Calculated properties

We ran r2SCAN meta-GGA on Au3Ho (space group No. 59) and found that its V/N is 19.5 Å^3/atom. When it is measured, the volume is 19.13 Å³/atom (diffraction).
When marcasite-type OsP2 is calculated with r2SCAN meta-GGA, the a-axis length is 5.107 Å, the lattice constant b is 5.914 Å and the lattice constant c is 2.944 Å. In experiments on it, a = 5.101, b = 5.902, c = 2.918 Å (on the paper's own axes).
When zinc-blende InSb (space group F-43m) is calculated with PBEsol, at 300 K with vibrations, on the crystal relaxed again in that, the V/N is 34.8 Å^3/atom. In experiments on it, the volume is 33.98 Å³/atom (diffraction).
When inverse spinel Fe2CuO4 (space group No. 74) is calculated with HSE06+D3 (remark: D3 may have made this false), the V/N is 10.3 Å^3/atom.
We ran r2SCAN+D3 on CaZn2N2 (space group P-3m1) and found that its V/N is 12.1 Å^3/atom.
We ran HSE06+D3 on SnZnLi2Se4 (space group No. 7) and found that its calculated E_g is 2.70 eV. In experiments on it, the band gap is 2.0 eV (monoclinic).
We ran r2SCAN meta-GGA on Al2Gd (space group No. 227) and found that its total magnetic moment per atom is 2.52 Bohr magnetons per atom. Experimentally, it has a saturation moment per atom of 2.37 μB (MgCu2 type, single crystal, 4.2 K, induction magnetometry).
We ran DFT (PBE) on NiNb2O6 (space group Pbcn) and found that its calculated E_g is 1.28 eV. Experiment gives it a band gap of 2.2 eV (columbite-type orthorhombic).
When uvarovite garnet Cr2Ca3Si3O12 is calculated with r2SCAN+D3, the formation energy is -3.14 eV atom⁻¹. Experiment gives it a formation enthalpy of -6034.6 kJ/mol (uvarovite, 298 K).
When TaCaO2N (space group No. 26) (r2SCAN-optimized structure) is calculated with QSGW, the calculated E_g (direct) is 3.61 eV. As measured, TaCaO2N (orthorhombic perovskite, Pnma) has a band gap of 2.4 eV (powder, diffuse reflectance).
We ran optB88-vdW on CoSb3 (space group Im-3) and found that its V/N is 23.8 Å^3/atom. Experiment gives it a volume of 23.69 Å³/atom (diffraction).
When AlTa4C3 MAX phase is calculated with OFR2, the polycrystalline shear modulus G is 151 GPa, the isotropic modulus of elasticity E is 378 GPa, the effective isotropic Poisson ratio is 0.248, the C11 is 470 GPa, the C12 is 141 GPa and the C13 is 150 GPa. Experimentally, it has a shear modulus of 132 GPa (β, 413 MAX phase), a Young's modulus of 324 GPa and a Poisson's ratio of 0.23 (β).
We ran revPBE on Fe3Si (space group No. 225) and found that its incompressibility is 209 GPa.
When Sn2ZnNa2S6 (space group No. 43) (geometry: r2SCAN-rVV10) is calculated with G₀W₀@r2SCAN, plus r2SCAN's shift by spin-orbit coupling, the calculated E_g (direct) is 3.40 eV. Measurements on it find a band gap of 2.71 eV (orthorhombic).
When Ba(IO3)2·H2O (space group C2/c) is calculated with RPBE, the a-axis length is 15.061 Å, the lattice constant b is 8.542 Å, the lattice constant c is 9.420 Å and the lattice parameter β is 133.41 degrees. Experimentally, Ba(IO3)2·H2O (C2/c) has b = 7.981 Å (single crystal, 295 K, single-crystal X-ray diffraction, on the paper's own axes).
We ran HSEsol on alpha-Bi2O5Se and found that its formation energy is -1.12 eV atom⁻¹. In experiments on it, the formation enthalpy is -959.49 kJ/mol, or -1.2431 eV/atom (298.15 K, solution reaction calorimetry).